DFT results

When Hf3SnO8 [I-42m] is calculated with PBE, the highest Gamma-point phonon wavenumber of the calculated cell is 686.7 1/cm.
When the orthorhombic In2B(001) surface [Pnnm, orthorhombic] (slab thickness = 9.5 Å) is calculated with PBE, the surface energy is 0.70 J m⁻².
As measured, undoped SrCl2 (Fm-3m) has a band gap of 7.5 eV (Cl K and L2). When Ca substituting for Sr in fluorite-type SrCl2 [Fm-3m] (1 in 16) is calculated with HSE06@PBE, the calculated widest band gap in the vicinity of the Fermi level is 6.547 eV and the calculated E_gap (HOMO-LUMO) is 6.547 eV.
In experiments on SiO2 (amorphous), the ionisation energy is 9.4 eV. When the (001) surface of α-cristobalite SiO2 [P43212] (5.3 Å film) is calculated with PBEsol, the VBM depth below vacuum is 7.73 eV.